Simulation summary

| Compound | Space group | System | Method | Volume [A^3/atom] | experimental value |
|---|---|---|---|---|---|
| orthorhombic Pb₄S₂SeTe | #65 | +2% uniaxial strain parallel to [010] | PET-OMat-S (machine-learned potential) | 30 | - |
| tetragonal ZrNbCN | #123 | -1.5% uniaxial strain parallel to [001] | DFT-PBEsol | 11 | - |
| orthorhombic HfNb₇C₂N₆ | #25 | -2.4% (100) biaxial strain | DFT-r2SCAN | 11 | - |
| tetragonal HfSnS₄ | #115 | P = 6 GPa | DFT-PBEsol | 20 | - |
| orthorhombic K₂NaGaP₂ | #72 | - | PET-OMAD-S (machine-learned potential) | 25 | volume = 25.56 Å³/atom (diffraction) |
| zinc-blende MnN | F-43m | +2% biaxial strain in the (110) plane | PET-OMat-S (machine-learned potential) | 10 | - |
| orthorhombic BaSrZr₂O₆ | #38 | - | SevenNet-l3i5+D3(BJ) (machine-learned potential) | 15 | - |
| tetragonal MgSn₅O₆ | #99 | -0.75% (001) biaxial strain | PBE+D3(BJ) | 17 | - |
| orthorhombic BaCaNb₂O₆ | #38 | - | revPBE | 14 | - |
| tetragonal In₂AsSb | #115 | P = 3 GPa | MACE-MPA-0 (machine-learned potential) | 31 | - |
| orthorhombic GeSn₃O₈ | #47 | - | MACE-MPA-0 (machine-learned potential) | 12 | - |
| tetragonal Mn₃Co₃Al₂ | #115 | - | PET-OMat-S (machine-learned potential) | 12 | - |
| HfRuP | P-62m | - | DFT-PBEsol | 15 | - |
| tetragonal NaGaSe₂ | #122 | - | DFT-PBEsol | 26 | - |
| rhombohedral Sc₂B₃N₅ | #160 | - | CHGNet 0.3.0 (machine-learned potential) | 9 | - |
| Zn3InAlO6 | R3m | -0.5% biaxial strain in the (0001) plane | DFT-r2SCAN | 11 | - |